First-principles data

We ran DFT (r2SCAN) on the (310) surface of CsSrH3 in Pm-3m and found that its γ_surf is 0.38 J/m². When the Ta-Co compound TaCo in #166 is calculated with DFT (r2SCAN), the site magnetic moment (max.) is 1.72 μ_B, the μ_0M_s is 0.07 T, the abs(P(EF)) is 5 % and the ferromagnetic stabilization energy relative to the lowest competing magnetic order is -12 meV per magnetic atom. When the lead zinc titanium oxide Pb7ZnTi8O24 in #6 is calculated with B3LYP, the D_calc is 6.68 g/cm³ and the decomposition energy ΔEd (compound minus competing phases) is 39 meV/atom. We ran r2SCAN+rVV10 on Ag16Hg7Sn8TaSe32 in #8 and found that its E_f is -0.26 eV atom⁻¹. When the strontium arsenide SrAs2 in #11 is calculated with hybrid DFT (HSE06), the calculated energy gap is 0.00 eV. We ran a hydrogen-like model (on r2SCAN+rVV10's band mass) on a H_i center in PtSiSb in #61 (remark: a hydrogen-like estimate) and found that its depth ΔE of the deepest defect level from the closer of Ec and Ev is 0.01 eV and its donor depth below Ec is 0.01 eV. We ran DFT (r2SCAN) on the lanthanum gadolinium gallium oxide LaGd7Ga8O24 in #8 and found that its E_f is -2.94 eV atom⁻¹. When Pd2Si in P-62m is calculated with DFT (r2SCAN), the mean atomic volume is 14.1 Å³/atom. Measurements on it find a volume of 13.94 Å³/atom (diffraction). We ran r2SCAN+rVV10 on the bismuth indium telluride BiIn4Te3 in #139 and found that its bulk modulus is 50 GPa. When Cu3VTe4 in P-43m is calculated with hybrid DFT (HSE06), the calculated smallest direct gap is 1.40 eV, the D_calc is 5.85 g/cm³ and the decomposition energy ΔEd (compound minus competing phases) is 57 meV/atom. We ran DFT (r2SCAN) on the hafnium manganese nitride Hf3MnN in #63 and found that its E_f is -0.86 eV atom⁻¹. When the tin tungsten oxide Sn7WO16 in #71 is calculated with DFT-PBEsol, the rigidity modulus is 85 GPa and the modulus of elasticity in tension is 221 GPa. When the thallium lead sulfide Tl2PbS2 in #164 is calculated with HSE06 with spin-orbit coupling, the HSE06 energy gap without minus with spin-orbit interaction is 0.17 eV. We ran HSEsol on Sr16Zn7SnP16 in P1 and found that its E_f is -1.02 eV atom⁻¹. We ran DFT (r2SCAN) on interstitial O in MoZn7 in Fm-3m and found that its binding energy Eb of one inserted O atom is 1.25 eV, its V(host + one O atom) − V(host) is 10.9 Å³ and its change in total magnetization of the cell upon insertion of one O atom is 0.00 μ_B. We ran hybrid DFT (HSE06) on LaLuO3 in Pnma and found that its HSE06 minimum same-k energy spacing from the lowest conduction band to the next near the conduction band minimum (up to 5 eV) is 0.01 eV. We ran DFT (r2SCAN) on the Co-Pt compound CoPt2 in #139 and found that its formation energy E_f of the most favorable swap defect between two different elements is 0.56 eV. We ran derived from HSE06, and from the study of self-trapping (r2SCAN+rVV10, with the carrier's self-interaction removed), with any spin-orbit correction on Ba2OSe in P4/nmm and found that its calculated band gap (including any spin-orbit correction) minus the self-trapped hole level depth is 2.07 eV. When ZnTe in F-43m is calculated with r2SCAN+rVV10, the calculated smallest direct gap is 1.84 eV. When it is measured, the band gap is 2.26 eV (298 K). When Yb2Te5O13 in #2 is calculated with DFT (r2SCAN), the D_calc is 6.49 g/cm³, the decomposition energy ΔEd (compound minus competing phases) is -8 meV/atom and the E_coh per atom is 4.35 eV atom⁻¹. We ran DFT (r2SCAN) on the titanium chromium boride Ti2CrB6 in #191 and found that its mean atomic volume is 8.3 Å³/atom. When HgCdPI in #51 is calculated with r2SCAN+rVV10, the total magnetic moment per atom is 0.00 μ_B/atom. We ran hybrid DFT (HSE06) on the lutetium aluminum oxide Lu3AlO6 in #148 and found that its calculated smallest direct gap is 6.31 eV and its bandgap calculated with spin–orbit coupling (SOC) is 6.11 eV. When Pr15SbI16O80 in #5 is calculated with DFT (r2SCAN), the E_f is -1.49 eV atom⁻¹. We ran the study of a defect (r2SCAN+rVV10, against HSE06's band edges) on interstitial Cl in GeAsSe in Pnna and found that its defect formation enthalpy at mid-gap EF under the growth conditions most favourable to the defect is 1.73 eV and its interstitial formation energy at mid-gap (elemental reference) is 0.36 eV. When the praseodymium bismuth titanium oxide PrBi7Ti6O24 in #1 is calculated with DFT (r2SCAN), the mean atomic volume is 12.9 Å³/atom. We ran DFT (r2SCAN) on the hafnium titanium nitride HfTiN2 in #12 and found that its rigidity modulus is 170 GPa and its modulus of elasticity in tension is 421 GPa. When the hafnium vanadium oxide HfV2O6 in #60 is calculated with r2SCAN+U, the rigidity modulus is 94 GPa and the modulus of elasticity in tension is 241 GPa. We ran r2SCAN+rVV10 on (As3S4)(AsF6) in #57 and found that its rigidity modulus is 7 GPa and its modulus of elasticity in tension is 18 GPa. We ran r2SCAN+rVV10, against HSE06's band edges on interstitial Cd in Cu2CdGeTe2Se2 in C2 and found that its donor depth below Ec is 0.18 eV and its depth ΔE of the deepest defect level from the closer of Ec and Ev is 0.24 eV. We ran HSEsol on the calcium tin vanadium selenide Ca7Sn4VSe16 in #12 and found that its total magnetic moment per atom is 0.00 μ_B/atom. When the (010) surface of barium gallium selenide BaGa2Se4 in #66 is calculated with DFT (r2SCAN), the γ_surf is 0.40 J/m².